Task: estimate the PBEsol result for Br₂Cl₂H₂LiRb (C2) (ordered C2 structure with 44% unlike-atom pairs).
Answer: volume per atom 25 Å³ per atom

Q: What does GLLB-SC give for ordered RbTe₀.₇₅Se₀.₂₅ (Pm)?
A: The computed band gap E_g is 2.0 eV.

Q: What does MS-PBEl give for In2Te (Fmm2) (+3.6% shear strain between [100] and [010])?
A: The D(E) averaged from about 0.2 eV below to about 0.2 eV above E_F is 0.315 states/eV per atom and the mean carrier speed at the Fermi energy is 7.084 10⁵ m/s.

Task: estimate the MEAM (force field) result for intermetallic MnFe₂ (Fmmm) (remark: without LO-TO splitting).
Answer: ω_max(Γ) 247 cm⁻¹

Task: estimate the PBEsol result for CaTi₂O₄ (calcium titanium oxide) (Cmcm).
Answer: D(E) averaged from about 0.4 eV below to about 0.4 eV above E_F 0.419 states/eV per atom

Task: estimate the r2SCAN result for BrCrI₂ (Amm2) (remark: not the ground state; doubtful: it includes the strain energy of another functional's geometry).
Answer: ΔH_f -0.9 eV/atom

Task: estimate the r²SCAN+D3(BJ) result for GeCl2F3I (Cmce) (at 0.5 GPa) (remark: doubtful).
Answer: effective mass of electrons 1.02 m_e

Task: estimate the HSE12s result for CSV₂ (P6₃/mmc).
Answer: computed band gap E_g 0.0 eV

Task: estimate the PBEsol result for Mg₂NiO₄ (magnesium nickel oxide) (Cmmm) (fixed Mg₂PdO₄ cell) (remark: doubtful).
Answer: direction-averaged hole mass m_h (harmonic mean) 3.381 m_e

Task: estimate the HISS result for FeCo3Ni (Pmm2) (on the lattice of IrCo3Ni) (remark: doubtful: the cells may be in different spin or electronic states, so their differences needn't come from the stated change).
Answer: magnetic moment 0.6 μ_B/atom

Task: estimate the r2SCAN result for tantalum digermanide (TaGe₂) (P4/nmm).
Answer: D(E) averaged from about 0.2 eV below to about 0.2 eV above E_F 0.351 states/eV per atom, G_Hill 108.4 GPa, Hill-averaged Young's modulus 264.1 GPa, energy relative to the P6222 phase 65.46 meV per atom, Poisson's ratio from the Hill-averaged bulk and shear moduli 0.219 and speed of sound (longitudinal, polycrystalline) 5.308 km s⁻¹

Task: estimate the r2SCAN result for UGeO4 (I41/amd).
Answer: largest on-site spin moment 1.694 μ_B

Task: estimate the WC result for RuNiPtTi (F-43m).
Answer: magnetic moment 0.2 μ_B/atom

Q: What does LDA (VWN) give for HfTe (hafnium telluride) (P4/nmm) (biaxially strained by +1.2% in the (001) plane)?
A: The D(E) averaged from about 0.2 eV below to about 0.2 eV above E_F is 0.626 states/eV per atom and the mean carrier speed at the Fermi energy is 3.172 10⁵ m/s.

Q: What does HSEsol give for intermetallic ScIrRu₂ (P4/mmm)?
A: The D(E) averaged from about 0.2 eV below to about 0.2 eV above E_F is 0.747 states/eV per atom and the mean carrier speed at the Fermi energy is 5.523 10⁵ m/s.

Task: estimate the LDA result for NiCu (P3m1) (at 4 GPa).
Answer: magnetic moment 0.2 μ_B/atom

Q: What does PBEsol give for HfN₄RuTiZr (P2/m) (biaxially strained by +1.5% in the (001) plane)?
A: The volume per atom is 11 Å³ per atom.

Q: What does HLE16 give for MgPb₂Zn₃Te₆ (magnesium lead zinc telluride) (P3m1)?
A: The direction-averaged hole mass m_h (harmonic mean) is 0.724 m_e.

Task: estimate the r2SCAN result for tetragonal Mo5Si3 (I4/mcm) (+1.5% uniaxial strain along [110]).
Answer: mean transverse strain ε_trans -0.397 %

Q: What does r2SCAN give for copper(II) selenide (CuSe) (R3m)?
A: The volume per atom is 20 Å³ per atom.
In the lab, CuSe (P63/mmc) shows a volume of 19.31 Å³/atom (diffraction).

Q: What does TM give for intermetallic Au₂NiSn (P4/mmm)?
A: The ΔH_f is 0.0 eV/atom.

Q: What does HISS give for intermetallic Ru₂FeAl (Fm3̄m) (biaxially strained by +1.6% in the (110) plane) (remark: not the ground state)?
A: The computed band gap E_g is 0.0 eV.

Q: What does PBEsol give for TaWSi2 (R-3m)?
A: The D(E) averaged from about 0.2 eV below to about 0.2 eV above E_F is 0.734 states/eV per atom and the mean carrier speed at the Fermi energy is 4.659 10⁵ m/s.

Q: What does r²SCAN+D3(BJ) give for Nb₂Re₂S₇Te (Pm)?
A: The computed minimum direct energy gap is 1.192 eV.

Task: estimate the HSE06 result for intermetallic AuCu₂Ag (P4/mmm).
Answer: volume per atom 15 Å³ per atom

Q: What does PBEsol give for intermetallic MgY₂Cu₂ (P4/mbm)?
A: The D(E) averaged from about 0.2 eV below to about 0.2 eV above E_F is 1.019 states/eV per atom.

Q: What does WC give for BaSrIn2 (R3m)?
A: The volume per atom is 37 Å³ per atom.

Task: estimate the LDA result for MnCo₂B₄ (manganese cobalt boride) (Immm) (90° spiral magnetic order).
Answer: magnetic moment 0.0 μ_B/atom

Task: estimate the PET-MAD-S 1.6 (machine-learned potential) result for C₁₃P₂ (R3̄m) (remark: without LO-TO splitting).
Answer: ω_max(Γ) 1773 cm⁻¹

Q: What does PET-OMat-S (machine-learned potential) give for intermetallic Ta₅VRhNi (P1) (ordered P1 structure with 50% unlike-atom pairs)?
A: The ΔH_f is -0.2 eV/atom.

Q: What does PET-OMAD-S (machine-learned potential) give for ordered HgS₀.₆Se₀.₄ (Cm)?
A: The volume per atom is 27 Å³ per atom.

Task: estimate the r2SCAN result for Sr₃MnN₃ (strontium manganese nitride) (P6₃/m) (biaxially strained by -0.5% in the (0001) plane).
Answer: D(E) averaged from about 0.4 eV below to about 0.4 eV above E_F 0.409 states/eV per atom, largest on-site spin moment 1.411 μ_B, strain energy 0.423 meV per atom and avg. in-plane stress (+ = tension) -0.378 GPa